Simulation summary

WSTe (space group R3m, rhombohedral) (shear strain of +1.5% between the [0001] and [11̄00] directions) was studied in DFT-PBEsol, where its calculated E_gap equals 0.44 eV.

LuSi₂NbO₈ (space group I4̄m2, tetragonal) was studied in DFT-r2SCAN, where its calculated E_gap equals 3.28 eV.

Within DFT-PBEsol, barium hafnium titanium oxide (Ba₃HfTi₂O₉) (space group Cm, monoclinic) (-2.25% (001) biaxial strain) is found to have a calculated E_gap of 2.09 eV.

Within HSE06@PBE, BiSbSe₃ (space group Pnma, orthorhombic) (uniaxial strain ε = -2% along [010]) is found to have a calculated E_gap of 1.13 eV.

Experimentally, unstrained AlAs (F-43m) has a band gap of 2.17 eV (298 K). Within HSE06@PBE, aluminum arsenide (AlAs) (-1% (111) biaxial strain) is found to have a calculated E_gap of 2.07 eV.

cubic perovskite CsSrF₃ was studied in GW (G0W0 from PBE), where its calculated E_gap equals 9.56 eV.

MgGePb₂N₄ (space group C2, monoclinic) was studied in optB88-vdW, where its calculated E_gap equals 0.00 eV.

Measurements on Al0.5Ga1.5O3 (alloy, monoclinic beta, C2/m) find a band gap of 5.15 eV (film, XPS energy loss onset). Within HSE06@PBE, Ga3AlO6 (space group Cm) (-1% uniaxial strain along [001]) is found to have a calculated E_gap of 4.52 eV.

Within HSE06@PBE, GeSiN₂O (space group P2₁, monoclinic) ((001)-plane biaxial strain: +2.4%, cell clamped out of plane) is found to have a calculated E_gap of 4.91 eV.

When TiO2 (phase not stated) at ambient pressure is measured, the band gap is 3.0 eV (298 K). Within DFT-PBEsol, TiO2 (space group P42/nmc) (at 7.5 GPa) is found to have a calculated E_gap of 2.36 eV.

Within DFT-PBE, magnesium hafnium oxide (MgHfO₃) (space group Cm, monoclinic) (in the unit cell of CdHfO₃) is found to have a calculated E_gap of 3.45 eV.

Within DFT (LDA), Cs2Tl2I3Cl3 (space group R3m) (-1% biaxial strain in the (0001) plane) is found to have a calculated E_gap of 0.43 eV.